Calculated properties

formula & symmetry & functional & remark & result & experiment \\
\hline
Ce-In compound CeIn3 & Pm-3m, no. 221 & LAK & - & energy of formation -0.6 eV/atom & formation enthalpy = -47.88 kcal/mol, or -0.5191 eV/atom (AuCu3 type, 298 K, DTA) \\
Ce-Ir compound CeIr2 & Fd-3m, no. 227 & r2SCAN+rVV10 & - & energy of formation -0.8 eV/atom & - \\
tetragonal spinel Mn3O4 & - & r2SCAN+U & - & isotropic shear modulus 49.7 GPa; isotropic Young's modulus 134 GPa; isotropic Poisson's ratio 0.343; elastic constant C11 270 GPa; elastic constant C12 84.1 GPa; elastic constant C13 106 GPa & - \\
MgCu2-type ScAl2 & - & BLYP & - & volume 19 Å³/atom & - \\
Tl6SI4 & P4/mnc, no. 128 & revTPSS & - & energy of formation -0.5 eV/atom & formation enthalpy = -595 kJ/mol (at 298 K, by electromotive force measurements) \\
zircon-type YAsO4 & - & r2SCAN meta-GGA & - & energy of formation -2.6 eV/atom & - \\
L21 Co2TiAl & - & vdW-DF3-opt2 & - & spin moment of Co 0.59 μB & ordered moment = 0.35 μB (for Co) \\
jamesonite Pb4FeSb6S14 & - & HSE06+D3 & D3 may have made this false & computed band gap 1.7 eV & - \\